Computed values

HSE06 gives Cr3Si-type Nb3Sb (at p = 2 GPa) a near-Fermi-level density of states (DOS, window half-width ≈ 0.2 eV) of 0.228 states/eV per atom.
HSE06 gives monoclinic Cd4SeTe3 in Pm (-1% (001) biaxial strain) (remark: without LO-TO splitting) a highest Γ-point phonon frequency of 174 1/cm.
GGA-PBEsol gives tetragonal EuLaPo2 in P4/mmm (remark: without LO-TO splitting) a highest Γ-point phonon frequency of 132 1/cm.
r²SCAN gives Ba2STe in R-3m a Hill shear modulus of 21.26 GPa, an aggregate Young's modulus Y (VRH) of 53.46 GPa, an elastic stiffness coefficient c11 of 62.76 GPa, an elastic stiffness coefficient c12 of 20.96 GPa and an elastic stiffness coefficient c13 of 26.57 GPa.
HSE06 predicts that monoclinic ZrTl2Cl4IBr in Cm (+4.5% (001) biaxial strain, out-of-plane dimension fixed) has a theoretical band-gap energy of 3.52 eV.
GGA-PBEsol gives tetragonal Ta2YSi2C in P4/mmm a cell volume per atom of 16.5 A^3/atom.
PET-OMat-S (machine-learned potential) gives orthorhombic Al3InAsSb3 in Amm2 an elastic-constant Debye temperature TD of 262.7 K.
PET-OMAD-S (machine-learned potential) gives tetragonal AuTa in P4/nmm (-2.4% uniaxial deformation along [100]) an energy relative to the unstrained structure of 6.157 meV per atom and a σ (uniaxial, tension positive) of -4.597 GPa.
r²SCAN gives rhombohedral BeCd2Mg2Te5 in R3m a cell volume per atom of 32.1 A^3/atom.
HSE06 predicts that orthorhombic Co2Mo in Cmcm (remark: without LO-TO splitting) has a highest Γ-point phonon frequency of 296 1/cm.
r²SCAN predicts that trigonal TiLuSbO6 in P312 (using the LuHfSbO6 cell parameters) (remark: without LO-TO splitting) has a highest Γ-point phonon frequency of 644 1/cm.
PBEsol+SOC predicts that AgPbAlTe3 in Cm has a directionally averaged hole effective mass (harmonic mean) of 0.791 mₑ.
r²SCAN gives orthorhombic Ni2LiP2 in Fmmm a cell volume per atom of 12.7 A^3/atom. Experimentally, Ni2LiP2 (I4/mmm) has a volume of 13.04 Å³/atom (diffraction).
HSE06 predicts that tetragonal SnLa2CaC in P4/mmm has a near-Fermi-level density of states (DOS, window half-width ≈ 0.4 eV) of 0.168 states/eV per atom and a maximum zone-centre phonon frequency ω_max of the modelled cell of 433.4 1/cm.
HSE06+BSE predicts that tetragonal Al6GaBN8 in P-4m2 has a refractive index at λ = 589 nm from the Bethe–Salpeter equation of 2.243.
vdW-DF-cx predicts that orthorhombic Zn4CdSe4Te in Imm2 (at p = 2 GPa) has a theoretical band-gap energy of 0.61 eV.
GGA-PBEsol predicts that Li2Nb2Se3S in P3m1 (-1.5% uniaxial strain along [11-20]) (remark: without LO-TO splitting) has a highest Γ-point phonon frequency of 420 1/cm.
PET-OMat-S (machine-learned potential) gives monoclinic Al5NPAs3 in Cm a bulk modulus B of 80 GPa.
GGA-PBEsol gives orthorhombic ZnInScMg in Pmmm a cell volume per atom of 19.5 A^3/atom.
r²SCAN gives monoclinic AuAg3Li4S4 in C2/m a cell volume per atom of 19.1 A^3/atom.
r²SCAN gives Y3MoRu4 in P4/mmm a formation energy of -0.17 eV atom⁻¹.
r²SCAN gives CdB2GeO6 in R-3 a ρ of 5.185 g/cm^3, an average nearest-neighbour interatomic distance of 1.521 Å, an a of 4.696 Å, a cell parameter along the c axis of 15.23 Å and an average distance from the Cd site to its 6 nearest neighbors of 2.319 Å.
r²SCAN predicts that monoclinic Al2CuS3Br in Cm has a formation energy of -1.11 eV atom⁻¹.
GGA-PBEsol predicts that trigonal V2LiNaS4 in P-3m1 has a cell volume per atom of 15.0 A^3/atom.
GGA-PBEsol gives tetragonal Li2MgSiTe4 in I-42m (-2% uniaxial deformation along [100]) a static dielectric constant ε0 of 8.6.
PET-OMat-S (machine-learned potential) gives rhombohedral thallium bismuth selenide in R3m (remark: without LO-TO splitting) a highest Γ-point phonon frequency of 149 1/cm.
PBE0 gives rhombohedral Zn6CdS7 in R3m (sheared by +1.8% between the [11-20] and [0001] axes) a theoretical band-gap energy of 3.42 eV.
HSE06 gives trigonal Sn2K2PSb in P3m1 a theoretical smallest direct gap of 0.539 eV.
HSE06 predicts that tetragonal magnesium oxide in P42/mnm has an a of 5.505 Å, a cell parameter along the c axis of 3.261 Å, a ρ of 2.709 g/cm^3 and an average nearest-neighbour interatomic distance of 1.951 Å. When MgO (magnesia, Fm-3m) is measured, the density is 3.58 g/cm³.
rVV10 predicts that trigonal Zr3SSeTe4 in P3m1 (-2% (0001) biaxial strain) (remark: without LO-TO splitting) has a highest Γ-point phonon frequency of 280 1/cm.
r²SCAN gives CaPb4Se3S2 in Cm an a of 13.53 Å, a lattice parameter b of 6.064 Å, a cell parameter along the c axis of 9.570 Å, a ρ of 6.995 g/cm^3, an average nearest-neighbour interatomic distance of 2.942 Å and a conventional-cell β of 135.0 degrees.
HSE06 predicts that Sr2VWO6 in Fm-3m (remark: not the ground state; doubtful) has a formation energy of -2.75 eV atom⁻¹.